Computed values

GW (G0W0 from PBE) gives CsPbCl2Br perovskite [P4/mmm, No. 123] a theoretical smallest direct gap of 3.034 eV. Experimentally, CsPbCl2Br (alloy, Pnma) has a band gap of 2.88 eV. PW91 gives antifluorite Mg2Pb (-1.5% uniaxial strain along [001]) (remark: without LO-TO splitting) a highest zone-center phonon of 204 cm-1. PBE+D3(BJ) predicts that ordered W0.75Mo0.25Se1.25Te0.75 [Pm, No. 6] (+1.8% shear strain between [010] and [001]) (remark: doubtful) has a hole mass (harmonic mean over directions) of 1.222 m_e. revPBE gives BC2O [Pmm2, No. 25] (remark: doubtful: it relaxed to a cell whose proportions differ from the given one's by over 8%) a volume of 11 Å³/atom. DFT (LDA) gives PtFeNiAl [F-43m, No. 216] a magnetic moment of 0.8 μB/atom. DFT-PBEsol predicts that CaCoSi2O6 pyroxene (+2% uniaxial strain along [010]) has a volume of 11 Å³/atom. Experiment gives unstrained CaCoSi2O6 (C2/c) a volume of 11.09 Å³/atom (diffraction). DFT (r2SCAN) gives Bi2Cr4O9 [Pbam, No. 55] a largest spin moment on one atom of 2.930 μB. DFT-PBEsol predicts that MnFe2Pd3Ni6 [Pm, No. 6] (-1.5% uniaxial strain along [001]) has a volume of 12 Å³/atom. PET-OMAD-S+D3(BJ) (machine-learned potential) predicts that ordered Ga0.5Al0.5N [P-4m2, No. 115] has a bulk modulus of 195 GPa. HSE06@PBE predicts that ReNCl4 [I4, No. 79] (+2.4% uniaxial strain along [001]) has a theoretical band gap of 2.1 eV. DFT-PBEsol predicts that ordered Zr0.5Ti0.5N [P4/mmm, No. 123] (remark: doubtful: it includes the strain energy of another functional's geometry) has a formation energy of -2.0 eV/atom. DFT (LDA) predicts that GeSb2Se2Te2 [I-4m2, No. 119] has a formation energy of -0.1 eV/atom.